the zirconium titanium nitride ZrTiN₂ [No. 123] (biaxial ε_∥ = -0.5%, (110) plane) was studied in SevenNet-l3i5 (machine-learned potential), where its cell volume per atom equals 11.0 A^3/atom.
Within LDA, the tantalum hafnium tungsten nitride TaHfW₂N₄ [No. 8] is found to have a cell volume per atom of 10.3 A^3/atom.
Within PBE, the hafnium zirconium titanium oxide HfZr₂TiO₈ [No. 111] (biaxial ε_∥ = +0.75%, (001) plane) is found to have a cell volume per atom of 11.1 A^3/atom.
Experimentally, TiO2 (P42/mnm) has a volume of 10.39 Å³/atom (diffraction). fluorite titanium dioxide was studied in r²SCAN, where its cell volume per atom equals 9.2 A^3/atom.